First-principles data

According to r²SCAN, half-Heusler CoMnSb in F-43m (remark: doubtful) has a cell volume per atom of 16.6 Å^3/atom. Experimentally, unstrained NiFe (P4/mmm) has a volume of 11.49 Å³/atom (diffraction). At the PET-OMat-S (machine-learned potential) level, tetrataenite (NiFe) ((001) plane strained biaxially by +1.5%) shows a cell volume per atom of 11.4 Å^3/atom. At the GGA-PBE level, V$_{4}$CoP in P4/mcc, #124 shows a cell volume per atom of 12.7 Å^3/atom. According to GGA-PBE, TaW$_{3}$ in Ama2, #40 has a cell volume per atom of 16.9 Å^3/atom. According to GGA-PBEsol, RhCoAu2 in C2/m has a cell volume per atom of 14.7 Å^3/atom. At the GGA-PBEsol level, Si$_{2}$GeC in Cm, #8 (uniaxially strained by +1% along [010]) shows a cell volume per atom of 15.1 Å^3/atom. At the GGA-PBEsol level, SrAl$_{4}$ in I4/mmm, #139 shows a cell volume per atom of 21.8 Å^3/atom. According to GGA-PBEsol, NaLiS$_{2}$ in P6$_{3}$/mmc, #194 has a cell volume per atom of 18.7 Å^3/atom.